According to PET-OMAD-S (machine-learned potential), an In dopant on a Sn site in ordered Sn0.125Si0.375Ge0.5 (space group R3m, #160) (site fraction 1/4) has a substitution energy of 0.29 eV. At the r2SCAN level, a freestanding sheet of VSeTe (space group P-3m1, #164) (N = 3 layers) (remark: doubtful: it includes the strain energy of another functional's geometry) shows a cleavage energy of 0.05 J/m2. At the rev-vdW-DF2 level, TiMo2TaS8 (space group Pmm2, #25) shows a density of states within about 0.4 eV of the Fermi level of 0.487 states/eV per atom. At the HSE06 level, delta-cesium lead triiodide(010) (film thickness 9.5 Å) shows an electron affinity of 2.70 eV. At the PBE level, a S dopant on a C site (site 3 of 5) in Si6C5Ge (space group Cm, #8) (site fraction 1/15) shows a substitution energy of 1.17 eV. At the PBEsol level, PtCu4(001) (space group Immm, #71) (film thickness 6.5 Å) shows a work function of 4.56 eV. At the RPBE level, orthorhombic platinum silicide(010) (space group Pnma, #62) (film thickness 5.4 Å) shows a work function of 4.75 eV. Measurements on PtSi (Pnma) find a work function of 5.4 eV (approximate mid-value of reported values). According to PBE+D3(BJ), a freestanding sheet of β-indium monoselenide (N = 3 layers) has a theoretical smallest direct gap of 0.884 eV. Experimentally, InSe (P63/mmc) has a band gap of 1.34 eV (as the energy of the lowest free exciton, at 17 K, by optical absorption, on a single crystal). At the LDA level, AgCuF4(001) (space group P21/c, #14) (film thickness 5.3 Å) shows an ionization energy of 6.88 eV. According to PBEsol, ScIn2Al3Mg3O12 (space group Cm) has a mean electron mass of 0.35 m_e. According to GLLB-SC, BN (boron nitride) (space group P-6m2, #187) has a mean electron mass of 0.85 m_e. According to rev-vdW-DF2, a freestanding sheet of TaS2 (tantalum disulfide) (space group R-3m, #166) (N = 2 layers) has a density of states within about 0.2 eV of the Fermi level of 0.516 states/eV per atom. According to PBEsol, Pd4Co2Si3(010) (space group Amm2, #38) (film thickness 10.3 Å) has a mean distance to the nearest neighbour of 2.332 Å, a distance between the film's outermost nuclei of 9.150 Å and a shortest distance between two atoms of 2.260 Å. According to PBEsol, a Cd dopant on an In site (site 2 of 4) in ordered In0.8Al0.2P (space group Cm, #8) (site fraction 1/12) has a lattice constant a of 7.085 Å, a lattice constant b of 4.094 Å, a lattice constant c of 16.91 Å, a mean distance from the doped site to its 4 nearest neighbours of 2.518 Å and a change in volume per atom of -0.287 %. According to PBEsol, NiCu2Al(11-20) (space group R-3m, #166) (film thickness 5.2 Å) has a mean distance to the nearest neighbour of 2.407 Å, a distance between the film's outermost nuclei of 4.234 Å and a shortest distance between two atoms of 2.316 Å. At the LDA level, Ag4OF (space group P2/m, #10) shows a density of states within about 0.4 eV of the Fermi level of 0.272 states/eV per atom. At the LDA (VWN) level, Sr2TiNbO6 (space group P4/mmm, #123) shows a density of states within about 0.4 eV of the Fermi level of 0.212 states/eV per atom. According to PET-MAD-S 1.6 (machine-learned potential), an In dopant on a Ga site in 2H-gallium phosphide (site fraction 1/18) has a substitution energy of 0.48 eV. According to LDA, a film, in (100) orientation, of LiFeAs (lithium iron arsenide) (around 8 angstroms thick, outermost lithium swapped out for cadmium) has a theoretical band gap of 0.00 eV. According to LDA, Te substituting for I in Hg2AsI (space group R3m) (1 in 7) has a lattice constant a of 4.412 Å, a lattice constant c of 22.35 Å, a mean distance from the doped site to its 4 nearest neighbours of 2.831 Å and a change in volume per atom of -1.010 %. At the r2SCAN+rVV10 level, a neutral Sn vacancy (site 1 of 2) in a sheet of Sn3PbO4 (32-atom supercell) (remark: doubtful) shows an electron affinity of 5.11 eV. At the PBEsol level, MoSnSi(0001) (space group P3212, #153) (film thickness 11.7 Å) shows a work function of 4.29 eV. According to PBE+D3(BJ), TaWSe4 (space group Cm, #8) has an energy of formation of -0.67 eV/atom. According to PBEsol, the (11-20) surface of α-Ti (space group P63/mmc) (8.8 Å film) has a theoretical band gap of 0.00 eV. When bulk Ti (P63/mmc) is measured, the band gap is 0 eV (a metal, no gap).